compound & symmetry & system & method & result & measured \\
\hline
nisbite (nickel diantimonide) & - & (010) plane strained biaxially by +0.8% & r²SCAN & lattice constant a 5.252 Å; lattice parameter b 6.286 Å; lattice constant c 3.888 Å; density 7.820 g/cm^3; mean nearest-neighbour (NN) spacing 2.542 Å; smallest first-neighbour distance of antimony 2.542 Å & NiSb2 (Pnnm): a = 5.184, b = 6.318, c = 3.481 Å (diffraction, on the paper's own axes); unstrained NiSb2 (marcasite, Pnnm): density 8.01 g/cm³ (298 K) \\
VAlGe$_{2}$ & R3m, no. 160 & - & PBEsol & lattice constant a 3.986 Å; lattice constant c 15.76 Å; density 5.128 g/cm^3; mean nearest-neighbour (NN) spacing 2.492 Å; smallest first-neighbour distance of vanadium 2.487 Å; largest V–ligand distance in the first coordination shell 2.762 Å & - \\
HfCaO$_{2}$I$_{2}$ & P4mm, no. 99 & pressure: 2 GPa & PBE+D3(BJ) & lattice constant a 3.758 Å; lattice constant c 8.800 Å; density 6.740 g/cm^3; mean nearest-neighbour (NN) spacing 2.493 Å; mean distance between the hafnium site and the 4 closest atoms 2.050 Å & - \\
NiPtSi$_{2}$ & Pmc2$_{1}$, no. 26 & (100) plane strained biaxially by -2.4% & PBE & lattice constant a 3.566 Å; lattice parameter b 5.722 Å; lattice constant c 5.280 Å; density 9.555 g/cm^3; mean nearest-neighbour (NN) spacing 2.322 Å; smallest first-neighbour distance of platinum 2.384 Å & - \\
1T-titanium diselenide & P$\bar{3}$m1, no. 164 & (0001) plane strained biaxially by +1.6% & rev-vdW-DF2 & lattice constant a 3.577 Å; lattice constant c 5.928 Å; density 5.204 g/cm^3; mean nearest-neighbour (NN) spacing 2.566 Å; smallest first-neighbour distance of selenium 2.566 Å; largest Se–ligand distance in the first coordination shell 2.566 Å & unstrained TiSe2 (CdI2 type, P-3m1): a = 3.54 Å; unstrained TiSe2 (hexagonal, P-3m1): density 5.26 g/cm³ \\
Heusler SnFe$_{2}$Ti & Fm$\bar{3}$m, no. 225 & - & r²SCAN & lattice constant a 5.995 Å; density 8.580 g/cm^3; mean nearest-neighbour (NN) spacing 2.596 Å; smallest first-neighbour distance of titanium 2.596 Å; largest Ti–ligand distance in the first coordination shell 2.596 Å & a = 6.062 Å (polycrystal, 95.68% dense, 295 K, powder X-ray diffraction) \\
Pb$_{5}$Ge$_{3}$O$_{8}$ & Cm, no. 8 & - & rev-vdW-DF2 & lattice constant a 4.991 Å; lattice parameter b 4.877 Å; lattice constant c 23.32 Å; density 8.085 g/cm^3; mean nearest-neighbour (NN) spacing 2.109 Å; conventional unit cell angle β 90.95 degrees & - \\
ordered Ta$_{0.5}$Nb$_{0.5}$W & F$\bar{4}$3m, no. 216 & pressure: 12 GPa & PBEsol & lattice constant a 6.320 Å; density 16.88 g/cm^3; mean nearest-neighbour (NN) spacing 2.737 Å; smallest first-neighbour distance of niobium 2.737 Å; largest Nb–ligand distance in the first coordination shell 2.737 Å; dilatation ΔV/V -4.162 % & - \\
ordered Sc$_{0.125}$Ga$_{0.125}$Al$_{0.75}$N & C2/m, no. 12 & (100) plane strained biaxially by -1.5% & PBEsol & lattice constant a 9.279 Å; lattice parameter b 4.115 Å; lattice constant c 8.106 Å; density 4.636 g/cm^3; mean nearest-neighbour (NN) spacing 2.002 Å; smallest first-neighbour distance of gallium 1.961 Å & - \\
Fe$_{7}$O$_{8}$ & R$\bar{3}$m, no. 166 & uniaxial strain ε = -4.5% along [0001] & PBEsol & lattice constant a 5.952 Å; lattice constant c 14.30 Å; density 5.891 g/cm^3; mean nearest-neighbour (NN) spacing 2.064 Å; smallest first-neighbour distance of iron 2.040 Å; largest Fe–ligand distance in the first coordination shell 2.103 Å & - \\
SnZrPb$_{2}$O$_{6}$ & Amm2, no. 38 & - & r²SCAN & lattice constant a 8.205 Å; lattice parameter b 5.858 Å; lattice constant c 5.937 Å; density 8.384 g/cm^3; mean nearest-neighbour (NN) spacing 2.105 Å; largest O–ligand distance in the first coordination shell 2.173 Å & - \\
CoMnSc$_{12}$Te$_{4}$ & P$\bar{6}$2m, no. 189 & (0001) plane strained biaxially by +0.75% & PBEsol & lattice constant a 7.681 Å; lattice constant c 7.445 Å; density 5.081 g/cm^3; mean nearest-neighbour (NN) spacing 2.807 Å; smallest first-neighbour distance of cobalt 2.581 Å; largest Co–ligand distance in the first coordination shell 2.581 Å & - \\
ordered SrHf$_{0.5}$Ti$_{0.5}$O$_{3}$ & Fm$\bar{3}$m, no. 225 & - & PBEsol & lattice constant a 7.994 Å; density 6.471 g/cm^3; mean nearest-neighbour (NN) spacing 2.133 Å; smallest first-neighbour distance of strontium 2.827 Å; largest Sr–ligand distance in the first coordination shell 2.827 Å & - \\
CuIr$_{2}$ & I4/mcm, no. 140 & (001) plane strained biaxially by -2% & PBEsol & lattice constant a 5.995 Å; lattice constant c 4.422 Å; density 18.73 g/cm^3; mean nearest-neighbour (NN) spacing 2.397 Å; smallest first-neighbour distance of iridium 2.490 Å; largest Ir–ligand distance in the first coordination shell 2.826 Å & - \\
RuSrBaO$_{4}$ & I4mm, no. 107 & (001) plane strained biaxially by +2% & PBEsol & lattice constant a 3.969 Å; lattice constant c 12.92 Å; density 6.364 g/cm^3; mean nearest-neighbour (NN) spacing 2.161 Å; smallest first-neighbour distance of ruthenium 1.985 Å; largest Ru–ligand distance in the first coordination shell 2.082 Å & - \\
rhombohedral germanium telluride & - & pressure: 2 GPa & PBE & lattice constant a 4.174 Å; lattice constant c 10.54 Å; density 6.276 g/cm^3; mean nearest-neighbour (NN) spacing 2.835 Å; smallest first-neighbour distance of germanium 2.835 Å; largest Ge–ligand distance in the first coordination shell 2.835 Å & GeTe (R3m) at ambient pressure: a = 4.16, c = 10.677 Å (powder XRD), density 6.19 g/cm³ (298 K) \\
AlB2 & P6/mmm & - & PBEsol & lattice constant a 3.001 Å; lattice constant c 3.257 Å; density 3.177 g/cm^3; mean nearest-neighbour (NN) spacing 1.948 Å; smallest first-neighbour distance of aluminum 2.378 Å; largest Al–ligand distance in the first coordination shell 2.378 Å & a = 3, c = 3.24 Å (hexagonal), density 3.19 g/cm³ (hexagonal, X-ray) \\
SnHfSi$_{2}$O$_{8}$ & I$\bar{4}$m2, no. 119 & - & PBE & lattice constant a 6.626 Å; lattice constant c 6.066 Å; density 6.002 g/cm^3; mean nearest-neighbour (NN) spacing 1.731 Å & - \\
Al$_{2}$LuYO$_{6}$ & P$\bar{3}$m1, no. 164 & - & PBEsol & lattice constant a 3.397 Å; lattice constant c 11.37 Å; density 6.045 g/cm^3; mean nearest-neighbour (NN) spacing 1.925 Å; smallest first-neighbour distance of lutetium 2.197 Å; largest Lu–ligand distance in the first coordination shell 2.197 Å & - \\
ZrSi2CGe2 & P3m1 & - & PBEsol & lattice constant a 3.142 Å; lattice constant c 11.45 Å; density 5.169 g/cm^3; mean nearest-neighbour (NN) spacing 2.209 Å & - \\
CrVK$_{2}$F$_{8}$ & P2/c, no. 13 & - & PBE+U & lattice constant a 7.608 Å; lattice parameter b 6.301 Å; lattice constant c 10.77 Å; conventional unit cell angle β 134.9 degrees & - \\
ordered Ta$_{0.5}$Nb$_{0.5}$C & P$\bar{6}$, no. 174 & uniaxial strain ε = +0.75% along [0001] & PBE & lattice constant a 5.283 Å; lattice constant c 6.067 Å; density 10.12 g/cm^3; mean nearest-neighbour (NN) spacing 2.169 Å; smallest first-neighbour distance of tantalum 2.148 Å; largest Ta–ligand distance in the first coordination shell 2.207 Å & - \\
Sn$_{2}$CuAu & P$\bar{3}$m1, no. 164 & - & PBEsol & lattice constant a 4.231 Å; lattice constant c 5.234 Å; density 10.19 g/cm^3; mean nearest-neighbour (NN) spacing 2.668 Å; smallest first-neighbour distance of copper 2.617 Å; largest Cu–ligand distance in the first coordination shell 2.720 Å & a = 4.26, c = 5.269 Å (single crystal, X-ray diffraction) \\
CrTiNbN3 & P-3m1 & - & PBEsol & lattice constant a 3.008 Å; lattice constant c 14.41 Å; density 6.903 g/cm^3; mean nearest-neighbour (NN) spacing 2.096 Å; smallest first-neighbour distance of nitrogen 2.053 Å; largest N–ligand distance in the first coordination shell 2.177 Å & - \\
TaLi$_{5}$O$_{5}$ & C2/m, no. 12 & uniaxial strain ε = +1.5% along [100] & PBE & lattice constant a 9.967 Å; lattice parameter b 4.004 Å; lattice constant c 5.848 Å; density 4.449 g/cm^3; mean nearest-neighbour (NN) spacing 1.982 Å; smallest first-neighbour distance of oxygen 1.968 Å & - \\
ordered Hf$_{0.2}$Ti$_{0.8}$N & R$\bar{3}$m, no. 166 & (0001) plane strained biaxially by +2% & PBEsol & lattice constant a 3.086 Å; lattice constant c 36.30 Å; density 7.323 g/cm^3; mean nearest-neighbour (NN) spacing 2.145 Å; smallest first-neighbour distance of titanium 2.128 Å; largest Ti–ligand distance in the first coordination shell 2.163 Å & - \\
Al$_{3}$SbAs$_{2}$ & P3m1, no. 156 & (0001) plane strained biaxially by -4.5% & PBE & lattice constant a 3.983 Å; lattice constant c 10.47 Å; density 4.068 g/cm^3; mean nearest-neighbour (NN) spacing 2.476 Å; smallest first-neighbour distance of arsenic 2.454 Å; largest As–ligand distance in the first coordination shell 2.479 Å & - \\
ordered Ta$_{0.5}$Nb$_{0.5}$Mo$_{2}$P$_{3}$ & Cm, no. 8 & (100) plane strained biaxially by -4.5% & r²SCAN & lattice constant a 11.59 Å; lattice parameter b 6.158 Å; lattice constant c 5.406 Å; density 8.206 g/cm^3; mean nearest-neighbour (NN) spacing 2.409 Å; smallest first-neighbour distance of molybdenum 2.384 Å & - \\
Mn2FeGaO5 & P63/mmc & - & PBE+U & lattice constant a 3.312 Å; lattice constant c 23.07 Å & - \\
Au3CdPb & P3m1 & -1.5% uniaxial strain along [11-20] & PBEsol & lattice constant a 4.638 Å; lattice constant c 5.858 Å; density 14.07 g/cm^3; mean nearest-neighbour (NN) spacing 2.814 Å; smallest first-neighbour distance of lead 2.852 Å; largest Pb–ligand distance in the first coordination shell 3.524 Å & - \\
SnZrS$_{4}$ & P3m1, no. 156 & - & PBE+D3(BJ) & lattice constant a 3.648 Å; lattice constant c 23.17 Å; density 4.206 g/cm^3; mean nearest-neighbour (NN) spacing 2.566 Å; smallest first-neighbour distance of tin 2.574 Å; largest Sn–ligand distance in the first coordination shell 2.576 Å & - \\
Cr$_{22}$MoC$_{6}$ & Fm$\bar{3}$m, no. 225 & - & PBE & lattice constant a 10.59 Å & - \\